Crystal, Symmetry, System, Method, Calculated Eg^dir [eV], measured
LiYOSe, "R3m, No. 160", -, DFT-LDA, 2.157, -
tellurium dioxide, "C2, No. 5", "+3% biaxial strain parallel to (100), zero out-of-plane strain", HSE06 hybrid DFT, 4.410, "unstrained TeO2 (alpha-TeO2 (paratellurite), P41212): smallest direct gap 3.79 eV (powder, diffuse reflectance spectroscopy)"
KSc2BiO6, "R3, No. 146", pressurized to 8 GPa, TM, 1.406, -
InGa2PAs2, "P3m1, No. 156", -, HSE06 hybrid DFT, 0.844, -